Computed values

Within PET-MAD-S 1.6+D3(BJ) (machine-learned potential), Pb substituting for Cu (site 2 of 2) in Cu2ZnSnS4 in I-4 (1 in 8) is found to have a ΔE_sub of 1.4 eV.
A (100)-oriented surface of TiCoNiSi₆ in I4mm, #107 (5.4 Å film) was studied in DFT-LDA, where its γ_surf equals 1.8 J/m2.
Within DFT (PBE), HfTa2C3 in P-3m1 is found to have a lowest zone-center optical phonon frequency (negative if imaginary) of 102.4 cm-1.
A (010)-oriented surface of GeSi₂N₄ in P2₁/m, #11 (4.4 Å film) was studied in DFT (PBE), where its theoretical direct gap Eg,dir equals 0.802 eV.
Within MACE-MPA-0 (machine-learned potential), Hf3As2S3 in P-62m is found to have a stiffness matrix element C44 of 14.91 GPa, a polycrystalline Poisson's ratio ν (Hill average) of 0.334, an isotropic aggregate VP of 4.036 km/s, a transverse sound velocity vt of the polycrystalline aggregate of 2.016 km/s and a Debye temperature from elastic constants of 247.5 K.
Within vdW-DF, a substitutional tantalum impurity at the hafnium site in HfZrS₃Te in P3m1, #156 (1 in 4) (remark: doubtful) is found to have a DOS within ~0.4 eV of EF of 0.296 states/eV per atom.
A (010)-oriented surface of PdNiGe₂ in Pmc2₁, #26 (5.9 Å film) was studied in r2SCAN meta-GGA (remark: doubtful: it includes the strain energy of another functional's geometry), where its γ_surf equals 1.5 J/m2.
CsCl-type RbI in Pm-3m was studied in DFT (PBEsol), where its theoretical direct gap Eg,dir equals 3.686 eV. In experiments on RbI (NaCl structure, Fm-3m), the band gap is 6.3 eV.
Within PET-OMat-S+D3(BJ) (machine-learned potential), In₂NP in Pmn2₁, #31 is found to have a V/N of 20 Å^3/atom.
A (110)-oriented surface of InP (6.3 Å film) was studied in r2SCAN meta-GGA (remark: doubtful: it includes the strain energy of another functional's geometry), where its γ_surf equals 0.8 J/m2. Experiment gives the (110) surface of InP (F-43m) a surface energy of 0.86 J/m² (single crystal, (110) face, indentation bend fracture).
Within HSE06@PBE, the (11-20) surface of rhombohedral GeSe in R3m (7.8 Å film) is found to have a conduction band minimum below the vacuum level of 3.9 eV. As measured, GeSe (Pnma) has an electron affinity of 4.27 eV (ionisation energy less the band gap).
Within DFT (PBEsol), MgCdGe₂P₄ in I4̄, #82 (remark: doubtful) is found to have a CBM effective mass of 0.19 m_e.